Simulation summary

monoclinic Fr4Ag3AuS4 in No. 12
functional: GGA-PBEsol
cell volume per atom: 34 Å³ per atom

orthorhombic HfVC in No. 31
functional: BEEF-vdW
density of states within about 0.2 eV of the Fermi energy: 0.722 states/eV per atom

monoclinic KRb2Sc3Te6 in No. 8
functional: PET-OMat-S (machine-learned potential)
B0: 29 GPa

2H-niobium disulphide in No. 194, +4.5% [1-100]/[0001] shear strain
functional: LAK
density of states within about 0.2 eV of the Fermi energy: 0.894 states/eV per atom

tetragonal Hf2RhAu3 in No. 99, uniaxial strain ∥ [110]: +0.5%
functional: r2SCAN meta-GGA
remark: without LO-TO splitting
highest optical phonon frequency at Γ: 168 cm⁻¹

orthorhombic In3Al2P4Sb in No. 44
functional: PBEsol+D3(BJ)
remark: doubtful: it includes the strain energy of another functional's geometry
E_f: -0.2 eV/atom

tetragonal BaMg4Ge2Si in No. 123
functional: GGA-PBEsol
cell volume per atom: 23 Å³ per atom

orthorhombic K2TaNbO6 in No. 44, +2% biaxial strain in (010), no Poisson relaxation
functional: GGA-PBEsol
strain energy per atom: 8.888 meV/atom
half-trace of the in-plane stress tensor (compression negative): 4.999 GPa

L12 Fe3Pt in No. 221, (111) plane strained biaxially by -3%
functional: PBEsol+DMFT
max. long-lived d moment (PM state): 2.178 μ_B
maximum equal-time d-shell moment: 2.590 μ_B

tetragonal Mg2CuAlSe4 in No. 121, (100) plane strained biaxially by -3%
functional: SOGGA
cell volume per atom: 23 Å³ per atom

orthorhombic ordered MnSb0.2As0.8 in No. 71
functional: AM05
density of states within about 0.2 eV of the Fermi energy: 0.484 states/eV per atom
spin polarisation in the vicinity of the Fermi level: 16.38 %
largest on-site spin moment: 3.714 μ_B

monoclinic ordered Ta0.5Nb0.5As2 in No. 8, [001] axis strained by +3%, remaining dimensions unchanged
functional: HISS+SOC
remark: doubtful: the gap is so narrow that the bands may be crossed or inverted
theoretical minimum direct band gap: 0.314 eV

hexagonal Ti6GaSi in No. 187
functional: r2SCAN meta-GGA
cell volume per atom: 16 Å³ per atom

monoclinic Ba5SeS3Te in No. 8
functional: RS-DDH
theoretical minimum direct band gap: 3.216 eV

Ge2Si3 in R3m
functional: PET-OMat-S (machine-learned potential)
mean κ_lat (T = 300 K): 65.33 W/mK
κL perpendicular to c at 300 K: 72.95 W/mK
c-axis component of the lattice thermal conductivity tensor at 300 K: 50.08 W/mK
directionally averaged lattice thermal conductivity at 300 K without isotope scattering: 76.63 W/mK

orthorhombic Co3RhFe2Ga2 in No. 69
functional: r2SCAN+rVV10
density of states within about 0.4 eV of the Fermi energy: 0.417 states/eV per atom
spin polarisation in the vicinity of the Fermi level: -2.24 %
largest on-site spin moment: 3.118 μ_B
Co2FeGa–Rh2FeGa mixing energy (P4/mmm endmembers as reference): 18.20 meV/atom

tetragonal In3BP4 in No. 115
functional: TM
remark: doubtful: the gap is so narrow that the bands may be inverted
hole effective mass (harmonic mean over directions): 0.167 m0

cubic MgZnIn4O8 in No. 216, uniaxial strain ∥ [111]: -2.25%
functional: GGA-PBEsol
lowest optical-branch frequency at the BZ center (negative for an imaginary mode): 75.35 cm⁻¹
mean κ_lat (T = 300 K): 17.16 W/mK
κL perpendicular to c at 300 K: 17.25 W/mK
c-axis component of the lattice thermal conductivity tensor at 300 K: 17.00 W/mK
directionally averaged lattice thermal conductivity at 300 K without isotope scattering: 17.27 W/mK

orthorhombic Mg3CaO4 in No. 65
functional: GGA-PBEsol
E_f: -2.8 eV/atom

trigonal CaBeSbH in No. 156
functional: GGA-PBEsol
C13: 24.81 GPa
C33: 82.97 GPa
C44: 40.85 GPa
isotropic Poisson ratio (VRH): 0.193
longitudinal acoustic velocity (polycrystalline average): 5.177 km/s
shear sound speed (polycrystalline): 3.193 km/s

tetragonal CaPtMnSi2 in No. 119
functional: HSE06 hybrid DFT
cell volume per atom: 18 Å³ per atom

cubic Cu3AsS4 in No. 215, uniaxial strain ∥ [110]: -2%
functional: HSE06 hybrid DFT
cell volume per atom: 18 Å³ per atom
lab value: unstrained Cu3AsS4 (Pmn21): volume 18.27 Å³/atom (diffraction)

tetragonal V2Al in No. 139
functional: HSE06 hybrid DFT
Debye temperature from elastic wave velocities: 618.7 K

monoclinic Ti10CdIn in No. 12, [100] axis strained by -3%, remaining dimensions unchanged
functional: r2SCAN meta-GGA
remark: without LO-TO splitting
highest optical phonon frequency at Γ: 277 cm⁻¹

hexagonal Sc2AsTe in No. 194, (0001) plane strained biaxially by -1%
functional: r2SCAN+D3(BJ)-ATM
cell volume per atom: 22 Å³ per atom

RbTlPdF3Br in Pm
functional: r2SCAN+SOC
cell volume per atom: 22 Å³ per atom

tetragonal HfRhPtMg in No. 119
functional: PET-OMat-S (machine-learned potential)
C44: 79.62 GPa
isotropic Poisson ratio (VRH): 0.332
longitudinal acoustic velocity (polycrystalline average): 4.379 km/s
shear sound speed (polycrystalline): 2.196 km/s
Debye temperature from elastic wave velocities: 287.3 K

cubic Ca2Si (dicalcium silicide) in No. 225, uniaxial strain ∥ [001]: +4.5%
functional: PET-MAD-S 1.6 (machine-learned potential)
cell volume per atom: 32 Å³ per atom

trigonal Ta3Zr2CN4 in No. 156
functional: r2SCAN meta-GGA
bulk resistivity at room temperature: 55 μΩ cm

CdLaZnIn2 in I4mm
functional: r2SCAN+rVV10
cell volume per atom: 24 Å³ per atom

orthorhombic Ca2SnSe2S2 in No. 55
functional: HISS
remark: doubtful
hole effective mass (harmonic mean over directions): 0.824 m0

cubic Cs2SrCaCl6 in No. 225
functional: BEEF-vdW
cell volume per atom: 36 Å³ per atom